Simulation summary

| crystal | symmetry | case | theory | remark | result | experiment |
|---|---|---|---|---|---|---|
| Y2Sc2InN5 | R-3m | - | PBEsol | - | energy of formation -1.53 eV/atom | - |
| TiZr₂HfO₈ | Pm | bismuth incorporated on the titanium sublattice, 1 in 4 | PBE | - | lattice constant a 5.578 Å; lattice constant b 3.436 Å; lattice constant c 6.577 Å; mean distance from the doped site to its 7 nearest neighbours 2.333 Å; change in volume per atom 3.818 % | - |
| CoFe | Pm-3m | (110) surface, 5.9 Å film | PBE | doubtful: it includes the strain energy of another functional's geometry | surface energy 2.30 J/m2 | - |
| ε-InSe | - | two-dimensional crystal, 2 layers | HSE06@PBE | - | electron affinity 4.38 eV | InSe (layered, R3m): electron affinity 4.45 eV (few layers) |
| SnGeO₄ | I4̄m2 | (1 0 0) surface plane, 3.9 Å film | HSE06@PBE | - | calculated band gap 4.04 eV | - |
| Al₄NiRhRu₂ | R3̄m | neutral missing nickel atom, 32-atom cell, from the pure elements | PBE | - | defect formation energy 2.06 eV | - |
| AlRu₂Ta | P4/mmm | (1 1 0) surface plane, 4.4 Å film | r2SCAN | - | density of states within about 0.2 eV of the Fermi level 0.859 states/eV per atom | - |
| TiSSe | - | iron incorporated on the titanium sublattice in a sheet, 8.33% Fe | LDA | doubtful | ionization energy 6.40 eV | - |
| Bi₃SbS₃Te₃ | - | neutral missing sulfur atom (next to 4 Bi and 2 Sb) in a sheet, 20-atom cell | r2SCAN | doubtful | ionization energy 5.16 eV | - |
| ZnSiPAs | R3m | neutral missing zinc atom, 28-atom cell, from the pure elements | LDA | - | defect formation energy 2.35 eV | - |
| Pb₄Te₃S | Pm3̄m | - | PBEsol | doubtful: the cell and its end members may not have kept one structure | energy of mixing from PbS and PbTe in the Fm-3m structure 61.46 meV/atom | - |
| Ga₂CaAs₂ | R3̄m | (112̄0) surface plane, 8.1 Å film | PBE | - | ionization energy 3.73 eV | - |